tetragonal FeNi3Al4 (P4/mmm), -2.4% equibiaxial strain in (100); rev-vdW-DF2; mean atomic volume 11.6 Å³/atom
trigonal silver thioaluminate (P3m1), -0.8% equibiaxial strain in (11-20); PET-OMAD-S+D3(BJ) (machine-learned potential); mean atomic volume 17.1 Å³/atom [experiment: unstrained AgAlS2 (P3m1): volume 18.14 Å³/atom (diffraction)]
tetragonal RuNi3 (I4/mmm); r2SCAN meta-GGA; mean atomic volume 11.2 Å³/atom
rhombohedral Cd4ZnSTe4 (R3m); PET-OMAD-S (machine-learned potential); mean atomic volume 30.9 Å³/atom
rhombohedral dimolybdenum nitride (R-3m), at 8 gigapascals; DFT (PBEsol); mean atomic volume 11.5 Å³/atom [experiment: Mo2N (I41/amd) at ambient pressure: volume 11.76 Å³/atom (diffraction)]
Li2TlAlSe4 (I-4), -1% biaxial strain in the (001) plane; vdW-DF-C09; mean atomic volume 25.0 Å³/atom
antifluorite Li2Te (Fm-3m); vdW-DF-cx; mean atomic volume 23.6 Å³/atom [experiment: volume 22.93 Å³/atom (diffraction)]
Cs2Sr2PBi (P4mm); mBEEF; mean atomic volume 45.2 Å³/atom
orthorhombic Hf2CrN3 (Immm); HISS (remark: doubtful); mean atomic volume 11.2 Å³/atom
tetragonal BaGaAlSe4 (P4/nbm); optPBE-vdW; mean atomic volume 29.9 Å³/atom
tetragonal Ir4PdPt3 (I4/mmm); r2SCAN meta-GGA; mean atomic volume 14.7 Å³/atom
orthorhombic indium(II) telluride (Pnnm); DFT-LDA; mean atomic volume 28.0 Å³/atom [experiment: InTe (Fm-3m): volume 29.22 Å³/atom (diffraction)]